Calculated properties

PBE gives CuS6 [C2] a formation energy per atom of 0.02 eV/atom.
r2SCAN+rVV10 predicts that RhPtAg2Cd4 [P4/mmm] has a shear modulus of 31 GPa and a Young's modulus E of 86 GPa.
r2SCAN+U gives KFe(SO₄)₂ [C2/m] a calculated E_gap of 2.55 eV.
r2SCAN with spin-orbit coupling predicts that double perovskite Pb₂MgTeO₆ [R3̄] has a r²SCAN spin-splitting energy ΔE at the VBM of 0.000 meV, a Rashba parameter at the VBM (r2SCAN) of 0.00 eV Å, a conduction-band-edge spin splitting calculated with r²SCAN of 0.000 meV, an α_R (CBM, r2SCAN) of 0.00 eV Å and a valley splitting at the valence band maximum (r2SCAN) of 0.000 meV.
PBE0 predicts that SrSiF₆ [R3̄m] has a magnetization M of 0.00 μ_B/atom.
r2SCAN predicts that CoGeSe3 [P42/mcm] has an atomic volume of 25.1 Å³ per atom.
r2SCAN predicts that CaReB₃ [P2₁/m] has a formation energy per atom of -0.41 eV/atom.
PBE gives ordered LaAlSe₀.₅S₂.₅ [Pmc2₁] an atomic volume of 21.4 Å³ per atom.
r2SCAN with spin-orbit coupling in second variation gives RbBiFe₂O₅ [P4/mmm] a r2SCAN orbital moment on the atom with the largest magnetic moment of 0.016 μ_B.
HSEsol gives K₄InBr₅ [I4/m] an atomic volume of 35.1 Å³ per atom.
r2SCAN gives TlAsO₃ [R3̄] (no spin) an atomic volume of 16.8 Å³ per atom.
PBE gives alpha-WP₂ an atomic volume of 14.8 Å³ per atom. As measured, it has a volume of 14.60 Å³/atom (diffraction).
r2SCAN predicts that Ag₃NiSeF₃ [P6₃] has an atomic volume of 15.9 Å³ per atom.
PBEsol predicts that RbMn2AsPo [I4mm] has a maximum atomic magnetic moment μ_max of 3.46 μ_B, a J_s of 0.00 T and a min(E_non-FM) − E_FM of -316 meV per magnetic atom.
r2SCAN gives cementite-type Pd₃P an atomic volume of 14.7 Å³ per atom. In experiments on Pd3P (Pnma), the volume is 14.35 Å³/atom (diffraction).
r2SCAN predicts that LiYBe2O4 [I-4] has a formation energy per atom of -2.96 eV/atom.
PBE gives La₅Sb₃Br [P6₃/mcm] an atomic volume of 30.6 Å³ per atom.
r2SCAN0 predicts that ordered Rb₀.₂Li₀.₈F [I4̄] has a calculated E_gap of 10.38 eV.
r2SCAN gives Cs2PtHg [Fm-3m] a calculated E_gap of 0.65 eV.
r2SCAN+U predicts that Sr₂LuWO₆ [C2/m] has a mass density of 7.65 g/cm^3 and an energy above the convex hull of competing phases of 2 meV atom⁻¹.
PBE predicts that RbSm₅Te₈ [C2/m] has a mass density of 5.58 g/cm^3.
r2SCAN predicts that Mn6CoAl3 [R-3m] has a bulk modulus of 90 GPa.
PBE predicts that Zr₃Cu₄Ge₄ [Immm] has a mass density of 7.70 g/cm^3, an energy above the convex hull of competing phases of 22 meV atom⁻¹, an atomisation energy per atom of 4.81 eV/atom and a density of states at the Fermi level of 0.51 per eV per atom.
r2SCANh predicts that LiSrP₇ [P2₁3] has a calculated E_gap of 3.29 eV.